Relaxed structures from a DFT study of Pt on Ti's site in SrTiO3 (Pm-3m)

They can include metastable forms and reference structures, such as a clean host or a free molecule. Learned potentials proposed many of the starting structures, and made any amorphous part.

A periodic cell (O36PtSr12Ti11), relaxed in r2SCAN with forces of up to 0.41 eV/Å left:
60
Lattice="3.9067 7.8133 3.9067 3.9067 3.9067 -7.8133 -3.9067 7.8133 -3.9067" pbc="T T T"
O 1.949 7.819 -9.765
Sr 3.902 7.81 -7.815
O 1.962 9.756 -7.814
Sr -0.008 11.722 -7.805
O 1.941 13.68 -7.778
O 3.868 5.839 -5.856
O 0.005 5.871 -5.858
Ti 1.939 5.861 -5.859
O 1.949 7.813 -5.859
O 5.856 7.849 -5.858
Ti -1.953 9.768 -5.874
O 0.005 9.771 -5.882
Ti 1.952 9.765 -5.858
O 3.905 9.781 -5.865
O 1.949 11.717 -5.854
O 3.908 13.673 -5.861
Ti 5.858 13.674 -5.86
O 3.902 17.575 -5.857
O -0.004 13.667 -5.84
Ti 1.949 13.669 -5.847
O 1.949 15.63 -5.843
O 1.95 1.961 -3.902
O 1.936 5.87 -3.903
Sr 0.001 7.813 -3.915
Sr 3.903 7.81 -3.9
O -1.938 9.755 -3.944
O 1.966 9.753 -3.91
O 5.862 9.78 -3.903
Sr 0.003 11.719 -3.913
Sr 3.902 11.72 -3.903
O 1.956 13.665 -3.912
O 5.849 13.668 -3.91
Sr 3.902 15.622 -3.905
O 1.956 3.907 -1.963
Ti 1.955 5.858 -1.953
O -1.947 7.783 -1.952
O 1.953 7.812 -1.957
Pt -1.956 9.775 -1.957
O 0.038 9.782 -1.956
Ti 1.967 9.763 -1.953
O 3.902 9.754 -1.955
Ti 5.866 9.764 -1.963
O 1.973 11.723 -1.965
O 0.004 13.684 -1.956
O 1.959 15.621 -1.972
O 0.002 5.844 -1.948
Ti -1.948 5.852 -1.95
O 5.838 11.714 -1.943
Ti 1.944 13.67 -1.946
O 1.943 5.87 -0.001
Sr 0.008 7.811 0.008
Sr 3.906 7.813 -0.006
O 1.961 9.769 0.004
Sr 0.007 11.72 0.003
Sr 3.902 11.717 -0.006
O 1.95 13.663 -0.005
Ti 1.946 5.871 1.946
O 1.957 7.81 1.955
O 3.903 9.766 1.952
Sr 3.903 7.817 3.902

A periodic cell (O36PtSr12Ti11, charge +2), relaxed in r2SCAN with forces of up to 0.13 eV/Å left:
60
Lattice="3.9067 7.8133 3.9067 3.9067 3.9067 -7.8133 -3.9067 7.8133 -3.9067" pbc="T T T"
O 1.95 7.824 -9.767
Ti 1.96 9.725 -9.758
O 0.003 9.771 -9.767
Sr -0.006 7.813 -7.805
O 1.953 9.767 -7.815
Sr -0.018 11.712 -7.793
Sr 3.914 11.71 -7.804
O 1.956 13.676 -7.818
O 0.006 5.861 -5.858
Ti 1.897 5.859 -5.86
O 3.912 5.85 -5.867
O 1.956 7.81 -5.862
O 5.852 7.808 -5.863
Ti -1.955 9.765 -5.916
O -0.007 9.761 -5.859
Ti 1.949 9.764 -5.857
O 3.907 9.77 -5.857
O 1.953 11.72 -5.859
O 0.006 13.676 -5.862
O 3.909 13.674 -5.863
Ti 5.859 13.673 -5.86
O 1.961 15.631 -5.86
Ti 1.952 13.672 -5.806
O 1.953 1.953 -3.901
Sr 0.007 3.907 -3.91
O -1.955 5.861 -3.904
O 1.958 5.86 -3.915
Sr 0.017 7.807 -3.921
Sr 3.889 7.817 -3.892
O -1.957 9.763 -3.903
O 1.948 9.764 -3.899
O 5.86 9.766 -3.91
Sr 0.014 11.726 -3.925
Sr 3.896 11.718 -3.903
O 1.952 13.671 -3.914
O 5.859 13.67 -3.909
O -0.003 1.953 -1.952
O 1.953 3.905 -1.955
O -0.001 5.857 -1.955
Ti 1.954 5.858 -1.956
O -1.948 7.821 -1.951
O 1.95 7.815 -1.951
Pt -1.951 9.768 -1.954
Ti 2.009 9.766 -1.952
O 3.9 9.763 -1.956
Ti 5.884 9.765 -1.979
O 1.956 11.723 -1.951
O 5.857 11.715 -1.958
O -0.005 13.669 -1.955
O 1.946 15.621 -1.954
O -0.005 9.774 -1.947
Ti 1.926 13.671 -1.928
Sr -0.01 3.916 -0.011
O 1.953 5.86 0.001
Sr 3.91 7.811 -0.009
O 1.954 9.769 0.002
Sr 0.01 11.723 0.01
Ti 1.943 5.904 1.944
O 1.954 7.804 1.952
Sr 3.895 7.808 3.894

A periodic cell (O36PtSr12Ti11, charge +4, atomic moments summing to 1.8 μB), relaxed in r2SCAN with forces of up to 0.24 eV/Å left:
60
Lattice="3.9067 7.8133 3.9067 3.9067 3.9067 -7.8133 -3.9067 7.8133 -3.9067" pbc="T T T"
Ti 1.927 9.627 -9.758
O 1.372 11.898 -9.767
O 2.026 13.674 -7.881
O 2.051 5.848 -7.79
O -1.936 9.749 -7.802
O 1.93 9.794 -7.825
Sr 3.962 11.698 -7.751
Sr 3.932 15.652 -7.787
Sr -0.079 11.632 -7.607
Ti 1.801 5.835 -5.875
O 0.02 5.974 -5.866
Ti -1.984 9.729 -5.945
Ti 1.975 9.764 -5.854
O 3.926 9.82 -5.885
O 1.959 11.729 -5.883
Ti 5.85 13.637 -5.851
O 1.947 15.604 -5.917
O 3.895 17.519 -5.858
O 4.165 5.111 -5.83
O -1.958 7.835 -5.819
O 2.172 7.754 -5.849
O 0.01 9.719 -5.807
Ti 1.949 13.692 -5.754
O 3.934 13.69 -5.85
Sr 0.082 7.806 -3.964
O 2.011 5.839 -3.933
O -1.975 5.929 -3.881
O 1.985 9.785 -3.905
O 5.861 9.781 -3.927
Sr 3.883 11.707 -3.915
Sr 0.043 11.773 -3.936
O 1.964 13.703 -3.906
Sr 3.874 15.632 -3.906
Sr 3.883 7.875 -3.84
O -1.948 9.805 -3.842
Ti 1.945 5.891 -1.97
O 3.912 5.862 -1.974
O -0.071 6.056 -1.962
O 1.95 7.846 -1.968
Ti 5.898 9.786 -2.002
Pt -1.842 9.859 -1.957
O 0.07 9.997 -1.974
O 5.779 11.7 -1.955
O -1.914 11.774 -1.959
O 0.016 13.677 -1.983
O 0.01 1.943 -1.944
O -1.891 3.919 -1.948
O 1.9 3.921 -1.918
O 3.921 9.735 -1.942
Ti 2.051 9.783 -1.943
O 2.074 11.776 -1.933
Ti 1.891 13.663 -1.902
Sr -0.017 3.971 -0.059
O 1.946 5.886 -0.017
Sr 3.905 7.813 -0.033
O 1.961 9.786 0.008
Sr 3.916 11.692 -0.003
Ti 1.923 5.902 1.922
O 1.964 7.821 1.928
Sr 3.82 7.731 3.735

A periodic cell (O36PtSr12Ti11, charge -2), relaxed in r2SCAN with forces of up to 0.25 eV/Å left:
60
Lattice="3.9067 7.8133 3.9067 3.9067 3.9067 -7.8133 -3.9067 7.8133 -3.9067" pbc="T T T"
Ti 1.978 9.758 -9.732
O 2.086 7.782 -9.632
O 2.201 15.857 -9.383
Sr 3.902 7.821 -7.815
O 1.951 9.94 -7.803
Sr 0.024 11.718 -7.816
Sr 3.958 15.621 -7.753
O 1.974 13.411 -7.746
O 1.791 7.837 -6.005
O 5.737 11.766 -5.98
O 1.797 15.621 -6.012
Ti 1.96 5.878 -5.851
O 3.904 9.652 -5.891
Ti -1.942 9.773 -5.853
Ti 1.96 13.673 -5.852
O 3.856 6.081 -5.818
Ti 1.948 9.778 -5.835
O 0.017 9.938 -5.849
O 0 13.519 -5.85
O 3.913 13.815 -5.828
O 3.88 17.37 -5.839
O 2.098 3.93 -5.66
O -1.782 7.836 -5.69
O 2.089 11.717 -5.652
O -1.964 10.046 -3.96
O 1.926 6.056 -3.889
Sr -0.014 7.803 -3.871
Sr 3.94 7.836 -3.925
O 2.005 9.587 -3.908
Sr -0.012 11.73 -3.883
Sr 3.908 11.746 -3.872
O 5.883 13.543 -3.89
O 1.957 13.839 -3.909
Sr 3.881 15.621 -3.889
O 1.97 17.431 -3.891
O 5.827 10.036 -3.847
O -2.183 7.6 -2.326
O 1.838 3.926 -2.146
O 1.824 11.712 -2.134
Ti 1.973 5.857 -1.964
O 0.064 9.564 -1.981
Ti 5.885 9.782 -1.971
O 3.918 13.548 -1.97
O 0.041 13.905 -1.963
O 0.017 5.986 -1.909
Pt -1.946 9.772 -1.949
Ti 1.96 9.754 -1.947
O 3.907 9.91 -1.913
Ti 1.939 13.665 -1.924
O 2.128 7.804 -1.788
O 1.969 5.702 0.004
Sr 0.016 7.818 0.011
Sr 3.949 7.831 -0.003
O 1.944 9.913 0.002
Sr 3.924 11.709 -0.014
O 1.996 13.421 -0.044
Ti 1.941 5.884 1.931
O 3.918 9.64 1.935
Ti 1.961 9.774 1.961
Sr 3.865 7.83 3.862

A periodic cell (O36PtSr12Ti11, charge +1, atomic moments summing to 0.9 μB), relaxed in r2SCAN with forces of up to 0.17 eV/Å left:
60
Lattice="3.9067 7.8133 3.9067 3.9067 3.9067 -7.8133 -3.9067 7.8133 -3.9067" pbc="T T T"
Sr -0.005 7.815 -7.81
Sr 3.898 7.825 -7.82
O 1.952 9.75 -7.81
Sr -0.009 11.713 -7.805
O 1.95 13.687 -7.812
O 3.906 5.835 -5.868
O 0.009 5.871 -5.857
Ti 1.899 5.862 -5.855
O 1.957 7.812 -5.857
O 5.843 7.838 -5.866
Ti -1.949 9.769 -5.911
O -0.005 9.762 -5.854
Ti 1.953 9.767 -5.863
O 3.901 9.79 -5.853
Ti 5.848 9.78 -5.871
O 1.941 11.721 -5.857
O 3.906 13.669 -5.868
O 5.852 15.633 -5.861
O 3.903 17.575 -5.859
Ti 1.946 13.67 -5.81
O 1.951 15.633 -5.844
O 1.951 1.959 -3.897
Sr 0.004 3.908 -3.909
O 1.967 5.864 -3.912
Sr 0.009 7.807 -3.913
Sr 3.897 7.818 -3.901
O -1.952 9.752 -3.908
O 1.938 9.762 -3.902
O 5.863 9.778 -3.903
Sr 0.007 11.726 -3.915
Sr 3.899 11.717 -3.904
Sr 7.805 11.714 -3.914
O 1.954 13.667 -3.917
O 5.862 13.67 -3.907
O 1.964 3.905 -1.957
O 0.004 5.836 -1.961
Ti 1.951 5.859 -1.952
O 3.91 5.864 -1.96
O 1.948 7.815 -1.957
Pt -1.953 9.764 -1.953
Ti 2.006 9.763 -1.96
O 3.896 9.754 -1.958
Ti 5.889 9.766 -1.983
O 1.975 11.725 -1.963
O 0.002 13.677 -1.954
O 1.955 15.62 -1.969
O 0 1.956 -1.945
Ti -1.943 5.845 -1.943
O -1.939 7.785 -1.949
O 0 9.791 -1.946
O 5.838 11.714 -1.944
Ti 1.922 13.673 -1.924
O 1.954 5.875 -0.004
Sr 0.005 7.801 0.005
Sr 3.91 7.809 -0.006
O 1.95 9.768 0
Sr 0.008 11.725 0.007
O 1.949 13.66 -0.004
O 1.96 7.805 1.954
Ti 1.952 9.766 1.953

A periodic cell (O36PtSr12Ti11, charge +3, atomic moments summing to 0.9 μB), relaxed in r2SCAN with forces of up to 0.25 eV/Å left:
60
Lattice="3.9067 7.8133 3.9067 3.9067 3.9067 -7.8133 -3.9067 7.8133 -3.9067" pbc="T T T"
O 1.952 7.817 -9.764
O 0.011 9.777 -9.768
O 1.963 5.857 -7.812
O 1.953 9.754 -7.811
Sr -0.001 11.711 -7.794
Sr 3.904 11.707 -7.797
O 1.958 13.68 -7.818
Sr 3.907 15.631 -7.793
O 1.971 3.911 -5.859
O 0.002 5.854 -5.857
Ti 1.87 5.856 -5.861
O 3.95 5.861 -5.871
O 1.971 7.803 -5.862
O 5.855 7.806 -5.862
Ti -1.957 9.766 -5.923
O -0.01 9.753 -5.851
Ti 1.948 9.766 -5.858
O 3.909 9.762 -5.856
Ti 5.846 9.818 -5.872
O 3.908 13.669 -5.868
O 1.952 11.712 -5.848
Ti 1.954 13.672 -5.797
O 1.967 15.638 -5.844
O 1.954 1.965 -3.901
Sr 0.006 3.906 -3.904
O 1.97 5.871 -3.922
Sr -0.005 7.806 -3.921
Sr 3.908 7.82 -3.893
O -1.956 9.761 -3.904
O 1.934 9.755 -3.892
O 5.864 9.776 -3.909
Sr 0 11.729 -3.929
Sr 3.898 11.719 -3.91
O 1.952 13.661 -3.912
Sr 3.895 15.626 -3.902
O 1.955 3.914 -1.967
O -0.003 5.861 -1.958
Ti 1.957 5.859 -1.956
O 3.916 5.873 -1.965
O 1.933 7.823 -1.952
Pt -1.957 9.763 -1.956
Ti 2.035 9.77 -1.952
O 3.904 9.771 -1.957
Ti 5.903 9.762 -1.985
O 1.933 11.714 -1.955
O -0.012 13.662 -1.951
O 1.938 15.615 -1.97
O -0.002 1.956 -1.947
Ti -1.941 5.807 -1.943
O -1.948 7.818 -1.95
O -0.045 9.767 -1.941
Ti 1.909 13.678 -1.922
Sr 0.001 3.914 -0.017
O 1.952 5.87 -0.003
Sr 3.916 7.812 -0.006
O 1.941 9.768 -0.002
O 1.949 13.663 0.001
O 1.954 7.808 1.951
Ti 1.952 9.766 1.954
Sr 3.906 7.811 3.89

A periodic cell (O36PtSr12Ti11, charge +1, atomic moments summing to 0.9 μB), relaxed in r2SCAN with forces of up to 0.23 eV/Å left:
60
Lattice="3.9067 7.8133 3.9067 3.9067 3.9067 -7.8133 -3.9067 7.8133 -3.9067" pbc="T T T"
Ti 1.937 9.74 -9.764
O -0.021 9.889 -9.821
Pt 1.936 13.67 -9.769
Sr 3.869 7.816 -7.83
O 1.876 9.844 -7.808
Sr -0.031 11.706 -7.807
Sr 3.889 11.709 -7.816
O 2 13.573 -7.819
Sr 3.885 15.62 -7.803
Ti 1.872 5.86 -5.873
O -0.011 5.986 -5.913
O 2.062 7.813 -5.935
Ti -1.978 9.768 -5.92
Ti 1.925 9.767 -5.871
Ti 5.817 9.78 -5.884
O 3.879 9.909 -5.907
Ti 5.831 13.665 -5.876
O 2.049 15.636 -5.935
O 3.895 5.687 -5.801
O 5.671 7.847 -5.759
O -0.029 9.647 -5.799
O 1.81 11.724 -5.771
O 3.886 13.558 -5.811
Ti 1.919 13.671 -5.809
O 5.717 15.634 -5.773
O 1.888 5.949 -3.914
Sr -0.016 7.813 -3.926
Sr 3.867 7.814 -3.897
O 1.973 9.679 -3.898
O -2.046 9.865 -3.901
O 5.79 9.869 -3.902
Sr -0.026 11.724 -3.928
Sr 3.881 11.722 -3.914
Sr 7.785 11.72 -3.926
O 5.907 13.589 -3.904
O 1.869 13.758 -3.914
Sr 3.877 15.623 -3.915
O 1.99 17.496 -3.896
O -1.807 7.779 -2.057
O -0.022 2.072 -2.002
O 2.057 3.905 -2.038
Ti 1.922 5.859 -1.969
O 3.894 5.979 -2.016
Ti 1.986 9.762 -1.968
Ti 5.861 9.768 -1.993
O -0.027 9.941 -2.01
O 2.063 11.727 -2.046
O -0.014 5.72 -1.905
O 1.804 7.815 -1.873
O 3.874 9.644 -1.901
O 5.708 11.715 -1.861
O -0.02 13.551 -1.9
Ti 1.896 13.668 -1.927
O 1.82 15.619 -1.875
O 1.991 5.788 -0.003
Sr 3.881 7.814 -0.011
O 1.865 9.855 -0.001
Sr 3.881 11.712 -0.011
O 1.982 13.57 -0.002
O 2.057 7.815 1.869

A periodic cell (O36PtSr12Ti11), relaxed in r2SCAN with forces of up to 0.22 eV/Å left:
60
Lattice="3.9067 7.8133 3.9067 3.9067 3.9067 -7.8133 -3.9067 7.8133 -3.9067" pbc="T T T"
Ti 1.956 9.764 -9.756
O -0.019 9.879 -9.767
Pt 1.947 13.68 -9.761
O 1.83 7.829 -9.632
Sr 3.901 3.923 -7.814
Sr -0.017 7.82 -7.801
Sr 3.891 7.823 -7.809
O 1.944 9.903 -7.815
Sr -0.007 11.726 -7.809
Sr 3.892 11.731 -7.81
O 1.939 13.534 -7.771
Sr 3.892 15.629 -7.807
O 2.048 7.828 -5.982
O 2.037 15.645 -5.975
Ti 1.931 5.871 -5.859
O -0.002 5.987 -5.861
O -0.005 9.678 -5.869
Ti -1.965 9.786 -5.871
Ti 1.941 9.777 -5.857
Ti 5.839 9.788 -5.866
O 3.897 9.905 -5.865
Ti 5.848 13.684 -5.859
O 3.861 5.727 -5.843
O 3.897 13.579 -5.849
Ti 1.942 13.677 -5.838
O 1.819 3.915 -5.722
O -2.06 7.823 -5.74
O 5.725 7.859 -5.699
O 1.836 11.731 -5.715
O 1.921 6.011 -3.899
Sr -0.002 7.831 -3.916
Sr 3.889 7.812 -3.888
O 1.963 9.639 -3.912
O -1.96 9.93 -3.941
O 5.845 9.927 -3.9
Sr -0.01 11.741 -3.899
Sr 3.896 11.737 -3.897
O 5.849 13.551 -3.907
O 1.939 13.812 -3.913
O 1.946 17.468 -3.898
O 2.046 3.921 -2.09
O -1.84 7.787 -2.108
O 2.063 11.739 -2.085
O -0.017 2.072 -1.958
Ti 1.945 5.875 -1.956
Ti 1.959 9.778 -1.954
Ti 5.862 9.779 -1.962
O 0.028 9.922 -1.964
O -0.014 5.743 -1.941
O 3.887 5.973 -1.937
O 3.886 9.663 -1.946
O -0.006 13.587 -1.945
Ti 1.933 13.683 -1.937
O 1.835 7.828 -1.82
O 1.937 5.745 0.003
Sr 3.907 7.825 -0.001
O 1.941 9.911 0.006
Sr 3.895 11.724 0
O 1.943 13.537 -0.003
O 2.049 7.822 1.824

A periodic cell (O36PtSr12Ti11, charge +4), relaxed in r2SCAN with forces of up to 0.18 eV/Å left:
60
Lattice="3.9067 7.8133 3.9067 3.9067 3.9067 -7.8133 -3.9067 7.8133 -3.9067" pbc="T T T"
Ti 1.953 9.724 -9.739
O 1.957 5.922 -7.792
O 1.847 9.838 -7.831
Sr -0.046 11.731 -7.84
O 1.933 13.654 -7.824
Ti -2.018 9.755 -5.956
Ti 1.979 5.733 -5.869
O 3.919 5.75 -5.886
O 0.077 6.075 -5.865
O 2.534 8.094 -5.866
O 3.608 9.174 -5.866
O -0.036 9.682 -5.852
Ti 1.772 9.936 -5.857
O 2.094 11.737 -5.867
Ti 5.802 13.646 -5.865
O 3.89 13.762 -5.852
O 1.917 15.633 -5.852
O 3.861 17.6 -5.934
O 5.646 11.655 -5.837
O 0.008 13.614 -5.83
Ti 1.94 13.699 -5.772
Sr 3.879 15.641 -3.962
O -1.943 5.899 -3.911
O 1.983 5.937 -3.939
Sr -3.873 7.796 -3.923
Sr -0.013 7.812 -3.85
O -1.937 9.793 -3.891
O 5.751 9.753 -3.935
O 1.866 9.853 -3.89
Sr 3.893 11.741 -3.864
Sr -0.02 11.756 -3.871
O 1.959 13.667 -3.902
Sr 3.932 7.761 -3.786
O -1.959 3.925 -1.961
O 1.946 3.892 -1.985
O -0.002 5.844 -1.967
Ti 1.935 5.863 -1.965
O -1.931 7.815 -1.978
Ti 5.874 9.723 -2.006
Pt -1.941 9.759 -1.952
Ti 2.006 9.786 -1.965
O 3.879 9.769 -1.953
O 5.772 11.737 -1.954
O -0.013 13.735 -1.958
O 1.905 15.638 -1.955
O 1.97 7.813 -1.937
O 0.008 9.787 -1.911
O -1.878 11.711 -1.935
O 2.013 11.779 -1.902
Ti 2.035 13.72 -1.91
Sr 0.035 3.858 -0.136
Sr 0.016 7.834 -0.051
O 1.878 5.843 0.03
Sr 3.882 7.827 -0.014
O 1.933 9.759 0.021
O 5.853 9.77 -0.014
Sr 0.058 11.711 0.011
Sr 3.88 11.706 0.016
Ti 2.084 5.846 1.951
O 3.869 9.716 1.952

A periodic cell (O36PtSr12Ti11, charge +4), relaxed in r2SCAN with forces of up to 0.33 eV/Å left:
60
Lattice="3.9067 7.8133 3.9067 3.9067 3.9067 -7.8133 -3.9067 7.8133 -3.9067" pbc="T T T"
Ti 1.938 9.727 -9.746
O -0.032 9.852 -9.738
O 1.96 11.725 -9.732
O 1.94 9.636 -7.762
Sr -0.049 11.717 -7.789
O 1.903 13.691 -7.834
Ti 1.734 5.718 -5.853
O 3.9 5.791 -5.915
O 3.18 7.089 -5.882
O 0.019 9.571 -5.868
Ti -1.95 9.741 -5.931
Ti 5.801 9.799 -5.885
Ti 1.933 9.942 -5.857
O 1.834 11.729 -5.859
O 3.856 13.619 -5.917
O 1.995 15.648 -5.868
O 5.764 15.638 -5.873
O -0.014 6.135 -5.847
O 5.868 7.851 -5.844
O 3.867 9.817 -5.849
Ti 1.934 13.744 -5.783
Ti 5.825 13.672 -5.828
O 1.931 9.633 -3.951
Sr 3.843 15.647 -3.963
O 1.904 5.892 -3.926
O -1.94 9.796 -3.88
O 5.85 9.808 -3.894
Sr 3.873 11.709 -3.936
Sr -0.03 11.774 -3.89
O 5.748 13.646 -3.896
O 1.947 13.704 -3.924
Sr -0.07 7.819 -3.828
Sr 3.954 7.896 -3.739
O 2.037 3.897 -1.965
O -0.028 5.826 -1.963
Ti 1.952 5.893 -1.993
O 3.901 5.924 -1.973
Ti 5.885 9.762 -1.981
O 2.028 11.747 -2.013
O -0.015 13.659 -1.963
O -0.035 2.026 -1.926
O 1.9 7.818 -1.917
O 3.883 9.729 -1.945
Pt -1.93 9.803 -1.941
O -0.009 9.835 -1.939
Ti 2.013 9.774 -1.939
O 5.714 11.717 -1.912
Ti 1.869 13.686 -1.915
O 1.81 15.644 -1.926
Sr 0.071 3.986 -0.195
O 1.934 5.853 -0.002
Sr 0.021 7.833 -0.019
Sr 3.861 7.827 0.027
O 1.938 9.801 -0.017
O 5.842 9.76 0.012
Sr 0.009 11.729 0.003
Sr 3.85 11.679 0.044
O 1.914 13.664 0.005
O 1.961 7.819 1.929
Sr 3.866 7.782 3.846

A periodic cell (O36PtSr12Ti11, charge +4, atomic moments summing to 1.8 μB), relaxed in r2SCAN with forces of up to 0.26 eV/Å left:
60
Lattice="3.9067 7.8133 3.9067 3.9067 3.9067 -7.8133 -3.9067 7.8133 -3.9067" pbc="T T T"
O 1.948 7.83 -9.768
Ti 1.959 9.71 -9.742
O 1.956 5.912 -7.791
O 1.851 9.852 -7.835
Sr -0.054 11.729 -7.837
O 1.931 13.656 -7.845
Ti -2.015 9.754 -5.97
Ti 1.965 5.741 -5.87
O 3.916 5.765 -5.88
O 0.068 6.07 -5.861
O 2.503 8.084 -5.871
O 3.593 9.149 -5.871
Ti 1.777 9.936 -5.854
O 2.09 11.742 -5.871
Ti 5.804 13.642 -5.868
O 3.889 13.758 -5.866
O 1.922 15.633 -5.866
O 3.865 17.605 -5.932
O -0.035 9.692 -5.846
O 5.648 11.656 -5.838
O 0.014 13.617 -5.835
Ti 1.944 13.704 -5.755
Sr 3.895 15.638 -3.954
O -1.946 5.909 -3.908
O 1.985 5.932 -3.937
Sr 0.006 7.811 -3.856
O -1.942 9.796 -3.867
O 5.75 9.751 -3.939
O 1.863 9.851 -3.891
Sr 3.89 11.738 -3.867
Sr -0.013 11.766 -3.874
O 1.963 13.68 -3.897
Sr 3.919 7.77 -3.788
O 1.947 3.885 -1.977
O -0.001 5.846 -1.966
Ti 1.936 5.864 -1.964
O -1.924 7.822 -1.981
Ti 5.879 9.726 -2.015
Pt -1.942 9.757 -1.95
Ti 2.023 9.784 -1.966
O 3.888 9.771 -1.954
O 5.781 11.741 -1.954
O -0.02 13.733 -1.954
O 1.967 7.811 -1.936
O 0.004 9.784 -1.912
O -1.881 11.709 -1.928
O 2.007 11.777 -1.911
Ti 2.029 13.716 -1.9
O 1.909 15.643 -1.944
Sr 0.022 3.862 -0.135
O 1.878 5.826 0.035
Sr 0.025 7.819 -0.043
Sr 3.88 7.824 -0.016
O 1.935 9.757 0.016
O 5.853 9.764 -0.019
Sr 0.071 11.717 0.014
Sr 3.877 11.709 0.014
Sr 0.023 15.611 -0.018
Ti 2.081 5.855 1.948
O 3.874 9.715 1.956

A periodic cell (O78PtSr26Ti25), relaxed in r2SCAN with forces of up to 0.14 eV/Å left:
130
Lattice="11.72 3.9067 0 0 11.72 -3.9067 3.9067 0 11.72" pbc="T T T"
O 0.001 5.863 -1.951
O 1.952 7.822 -1.961
Ti 1.957 9.755 -1.953
O 3.913 9.753 -1.956
Ti 5.862 9.766 -1.954
O 7.817 9.758 -1.955
Ti 9.765 9.768 -1.957
O 1.957 11.688 -1.954
O 5.869 11.713 -1.955
O 9.76 11.72 -1.953
O 7.811 13.662 -1.954
Ti 9.777 13.676 -1.954
O 11.719 13.667 -1.953
O 1.955 1.953 -0.036
Sr 3.915 3.912 -0.005
Sr 7.813 3.907 -0.005
O 1.953 5.876 -0.006
O 5.864 5.856 0
O 9.757 5.859 -0.004
Sr 3.913 7.815 0
Sr 7.812 7.816 -0.003
Sr 11.714 7.82 -0.007
O 1.954 9.752 0.005
O 5.86 9.772 0
O 9.768 9.762 -0.001
Sr 3.911 11.716 0.002
Sr 7.82 11.718 0.003
Sr 11.713 11.719 0
O 9.766 13.678 0
O 3.907 9.765 1.95
O 11.722 13.672 1.948
Ti 5.88 1.949 1.951
Pt 1.958 1.954 1.954
O 3.946 1.961 1.953
O 1.951 3.941 1.951
O 5.88 3.909 1.954
O 9.751 3.904 1.953
Ti 1.948 5.877 1.951
O 3.91 5.868 1.952
Ti 5.854 5.859 1.952
O 7.82 5.872 1.953
Ti 9.752 5.862 1.955
O 11.686 5.855 1.954
O 1.955 7.807 1.961
O 5.87 7.814 1.95
O 9.762 7.819 1.955
Ti 1.954 9.772 1.954
Ti 5.864 9.764 1.956
O 7.812 9.774 1.954
Ti 9.767 9.767 1.953
O 11.715 9.78 1.955
O 5.856 11.721 1.954
O 9.762 11.723 1.953
Ti 9.764 13.673 1.957
O 13.673 15.621 1.963
O 1.954 1.956 3.942
O 5.875 1.953 3.91
Sr 3.913 3.91 3.911
Sr 7.816 3.907 3.911
Sr 11.717 3.902 3.911
O 1.954 5.867 3.909
O 5.862 5.855 3.903
O 9.757 5.861 3.911
Sr 3.91 7.816 3.908
Sr 7.81 7.815 3.909
Sr 11.716 7.818 3.913
O 5.86 9.762 3.904
O 9.767 9.764 3.907
Sr 3.909 11.718 3.907
Sr 7.814 11.721 3.903
Sr 11.719 11.722 3.91
O 9.778 13.675 3.905
O 13.675 13.664 3.908
O 5.859 7.813 5.85
O 5.862 11.717 5.849
O 3.91 1.953 5.871
Ti 5.859 1.953 5.852
O 7.814 1.957 5.87
O 5.856 3.908 5.86
O 9.773 3.907 5.858
O 3.908 5.857 5.856
Ti 5.862 5.864 5.859
O 7.81 5.859 5.863
Ti 9.765 5.859 5.86
O 11.715 5.859 5.871
Ti 13.672 5.86 5.875
O 9.768 7.814 5.858
O 13.675 7.816 5.872
O 3.907 9.769 5.862
Ti 5.86 9.768 5.861
O 7.815 9.769 5.863
Ti 9.768 9.765 5.86
O 11.72 9.764 5.858
Ti 13.676 9.763 5.858
O 9.765 11.72 5.861
O 13.676 11.72 5.869
Ti 9.767 13.676 5.86
O 11.724 13.676 5.856
Ti 13.672 13.671 5.858
O 5.864 1.956 7.819
Sr 3.908 3.908 7.814
Sr 7.815 3.909 7.809
Sr 11.718 3.906 7.819
O 5.859 5.87 7.811
O 9.756 5.858 7.815
O 13.671 5.857 7.808
Sr 3.905 7.812 7.81
Sr 7.815 7.809 7.81
Sr 11.72 7.811 7.815
O 5.861 9.759 7.809
O 9.767 9.768 7.812
O 13.677 9.772 7.815
Sr 3.905 11.716 7.808
Sr 7.819 11.717 7.811
Sr 11.724 11.719 7.809
O 9.778 13.672 7.809
O 13.673 13.68 7.815
O 3.905 1.952 9.754
Ti 5.862 1.953 9.751
O 7.819 1.954 9.756
O 5.862 3.913 9.758
O 9.761 3.908 9.769
O 13.68 3.906 9.765
Ti 5.86 5.857 9.767
O 7.811 5.864 9.773
Ti 9.768 5.862 9.765
O 11.721 5.856 9.756
Ti 13.677 5.86 9.773
O 9.773 7.81 9.767
O 13.678 7.811 9.763
